Computed values

Within HSEsol, K2NaBi in P63/mmc is found to have a calculated largest gap near E$_{F}$ of 0.407 eV and a calculated energy gap between occupied and unoccupied states of 0.407 eV.
Mo4SSeTe6 in Cm, No. 8 was studied in GW (G0W0 from PBEsol), where its calculated largest gap near E$_{F}$ equals 0.767 eV and its calculated energy gap between occupied and unoccupied states equals 0.767 eV.
Ta$_{2}$VO$_{6}$ in P$\bar{3}$1m, No. 162 was studied in r²SCAN+rVV10, where its calculated largest gap near E$_{F}$ equals 0.738 eV and its calculated energy gap between occupied and unoccupied states equals 0.738 eV.
In experiments on undoped Mg2PN3 (Cmc21), the optical gap is 5.0 eV (at an unstated temperature, by diffuse reflectance spectroscopy). Within DFT-HSE06, a Co dopant on a Mg site in wurtzite-derived Mg$_{2}$PN$_{3}$ (1/12 substitution) is found to have a calculated largest gap near E$_{F}$ of 3.861 eV, a calculated energy gap between occupied and unoccupied states of 3.861 eV, a M$_{tot}$ per cell of 3 μ_B and a highest spin moment of any atom of 2.567 μ_B.
Experiment gives undoped InGaO3 (β-Ga2O3 type, C2/m) a band gap of 3.3 eV (approximate). A B dopant on a Ga site in hexagonal InGaO$_{3}$ (1/6 substitution) was studied in DFT-PBEsol (remark: doubtful), where its calculated largest gap near E$_{F}$ equals 0.982 eV.
Al2S2Se in I41md was studied in MS2, where its calculated largest gap near E$_{F}$ equals 3.378 eV and its calculated energy gap between occupied and unoccupied states equals 3.378 eV.
Within TASK, a Ge dopant on a Si site in tetragonal SiS$_{2}$ in I$\bar{4}$2d, No. 122 (1/16 substitution) is found to have a calculated largest gap near E$_{F}$ of 3.895 eV and a calculated energy gap between occupied and unoccupied states of 3.895 eV.
Measurements on Sb2Te3 (phase not stated) find a band gap of 0.3 eV (approximate value, p-type). Sb$_{2}$Te$_{3}$ in Fdd2, No. 43 was studied in DFT-HSE06, where its calculated largest gap near E$_{F}$ equals 0.469 eV and its calculated energy gap between occupied and unoccupied states equals 0.469 eV.
Hg2Zn4SeTe5 in Cm was studied in LAK, where its calculated largest gap near E$_{F}$ equals 0.818 eV and its calculated energy gap between occupied and unoccupied states equals 0.818 eV.
Ge$_{11}$Si in P1, No. 1 was studied in DSH, where its calculated largest gap near E$_{F}$ equals 0.779 eV and its calculated energy gap between occupied and unoccupied states equals 0.779 eV.
Within DD-r²SCANH, a Zn dopant on an In site in Rb$_{2}$NaInI$_{4}$ in P2/m, No. 10 (1/4 substitution) (remark: doubtful) is found to have a calculated largest gap near E$_{F}$ of 2.417 eV.
Al$_{4}$ZrTiO$_{10}$ in Amm2, No. 38 was studied in DFT-PBEsol, where its calculated largest gap near E$_{F}$ equals 3.189 eV and its calculated energy gap between occupied and unoccupied states equals 3.189 eV.
A Sr dopant on a Na site (site 2 of 2) in Na$_{2}$CdSnS$_{4}$ in I$\bar{4}$, No. 82 (1/8 substitution) was studied in DFT-HSE06 (remark: doubtful: the moment doesn't fit the electron count, so bands are partly filled on this k-mesh), where its calculated largest gap near E$_{F}$ equals 2.546 eV, its calculated energy gap between occupied and unoccupied states equals 0.000 eV, its M$_{tot}$ per cell equals 0.750 μ_B and its highest spin moment of any atom equals 0.085 μ_B.
Bi$_{2}$Si$_{3}$O$_{9}$ in P6$_{3}$/m, No. 176 was studied in CAM-B3LYP, where its calculated largest gap near E$_{F}$ equals 8.051 eV and its calculated energy gap between occupied and unoccupied states equals 8.051 eV.
A neutral S-on-Se antisite defect in Ag$_{2}$HgGeS$_{2}$Se$_{2}$ in C2, No. 5 (periodic cell with 32 atoms) was studied in r²SCANh, where its calculated largest gap near E$_{F}$ equals 0.852 eV and its calculated energy gap between occupied and unoccupied states equals 0.852 eV.
Within DFT-HSE06, a neutral Li vacancy in KLi2F3 in I4/mmm (54-atom cell) is found to have a calculated largest gap near E$_{F}$ of 8.869 eV, a calculated energy gap between occupied and unoccupied states of 0.305 eV, a M$_{tot}$ per cell of 1 μ_B and a highest spin moment of any atom of 0.165 μ_B.
Within DFT-HSE06, a neutral native N interstitial in Y$_{2}$Sc$_{5}$GaN$_{8}$ in C222, No. 21 (periodic cell with 32 atoms) (remark: doubtful) is found to have a calculated largest gap near E$_{F}$ of 1.044 eV.
Within DFT-r2SCAN, CaInAlF$_{6}$ in P312, No. 149 is found to have a calculated largest gap near E$_{F}$ of 4.384 eV and a calculated energy gap between occupied and unoccupied states of 4.384 eV.
In the lab, Si0.5Ge0.5 (alloy, amorphous) shows an optical gap of 1.43 eV (film, hydrogenated a-Si,Ge:H, about 50 at.% Ge, magnetron sputtered, Tauc plot). Within DFT-HSE06, Sn substituting for Ge (next to 2 Ge and 2 Si) in SiGe in P-4m2 (1 in 32) is found to have a calculated largest gap near E$_{F}$ of 0.896 eV and a calculated energy gap between occupied and unoccupied states of 0.896 eV.
Within DFT-HSE06, a neutral F vacancy defect in Rb$_{2}$MgCdF$_{6}$ in Fm$\bar{3}$m, No. 225 (periodic cell with 30 atoms) is found to have a calculated largest gap near E$_{F}$ of 4.484 eV, a calculated energy gap between occupied and unoccupied states of 1.041 eV, a M$_{tot}$ per cell of 1 μ_B and a highest spin moment of any atom of 0.179 μ_B.
Measurements on KBr (Fm-3m) find a band gap of 7.4 eV (rock salt, mostly low-temperature values). rock-salt KBr in Fm$\bar{3}$m, No. 225 was studied in HSE12, where its calculated largest gap near E$_{F}$ equals 5.931 eV and its calculated energy gap between occupied and unoccupied states equals 5.931 eV.
Within DFT-r2SCAN, a neutral Pd vacancy defect (6-fold site) in Pd$_{2}$AgS$_{3}$ in P$\bar{3}$m1, No. 164 (periodic cell with 36 atoms) is found to have a calculated largest gap near E$_{F}$ of 0.622 eV and a calculated energy gap between occupied and unoccupied states of 0.000 eV.
Within DD-PBE0, a C dopant on a Ge site (site 1 of 11) in Ge$_{11}$Si$_{5}$ in P1, No. 1 (1/44 substitution) is found to have a calculated largest gap near E$_{F}$ of 0.729 eV and a calculated energy gap between occupied and unoccupied states of 0.729 eV.
Measurements on undoped Mg2SiO4 (forsterite, Pnma) find a band gap of 8.4 eV (single crystal). A Bi dopant on a Mg site (site 2 of 2) in Mg$_{2}$SiO$_{4}$ in P$\bar{3}$m1, No. 164 (1/12 substitution) was studied in DFT-PBEsol, where its calculated largest gap near E$_{F}$ equals 3.162 eV and its calculated energy gap between occupied and unoccupied states equals 0.563 eV.
An In dopant on a Sn site in SrAg$_{2}$SnS$_{3}$Se in P1, No. 1 (1/4 substitution) was studied in r²SCAN-L, where its calculated largest gap near E$_{F}$ equals 0.416 eV and its calculated energy gap between occupied and unoccupied states equals 0.000 eV.
In the lab, La4Ti3O12 (R-3) shows an optical gap of 3.9 eV (at an unstated temperature, from a diffuse-reflectance Tauc plot, on a powder). Within DFT-PBEsol, Ga substituting for Ti (site 2 of 2) in La4Ti3O12 in R-3 (1 in 6) is found to have a calculated largest gap near E$_{F}$ of 2.845 eV and a calculated energy gap between occupied and unoccupied states of 0.000 eV.
Within DFT-HSE06, SnGe$_{2}$Si$_{5}$ in I$\bar{4}$2m, No. 121 is found to have a calculated largest gap near E$_{F}$ of 1.050 eV and a calculated energy gap between occupied and unoccupied states of 1.050 eV.
In experiments on AgGaO2 (Pna21), the band gap is 2.2 eV (powder). Within DFT-HSE06, AgGaO$_{2}$ in Pna2$_{1}$, No. 33 is found to have a calculated largest gap near E$_{F}$ of 1.865 eV and a calculated energy gap between occupied and unoccupied states of 1.865 eV.
Within r²SCAN+rVV10, a Sn dopant on an Al site in delafossite CuAlO$_{2}$ in R$\bar{3}$m, No. 166 (1/13 substitution) is found to have a calculated largest gap near E$_{F}$ of 1.822 eV and a calculated energy gap between occupied and unoccupied states of 0.000 eV.
Within RS-DDH, a neutral Se-on-Te antisite (next to 3 W) in WMoSe2Te2 in Pmm2 (24-atom cell) is found to have a calculated largest gap near E$_{F}$ of 1.126 eV and a calculated energy gap between occupied and unoccupied states of 1.126 eV.
As measured, undoped Ag2GeS3 (Cmc21) has a band gap of 1.98 eV (optical absorption edge). A Sn dopant on a Ge site in Ag$_{2}$GeS$_{3}$ in Cmc2$_{1}$, No. 36 (1/6 substitution) was studied in DFT-HSE06, where its calculated largest gap near E$_{F}$ equals 1.620 eV and its calculated energy gap between occupied and unoccupied states equals 1.620 eV.
Within N12-SX, a neutral Cd vacancy in CdZnO2 in I-42d (32-atom cell) (remark: doubtful) is found to have a calculated largest gap near E$_{F}$ of 0.967 eV.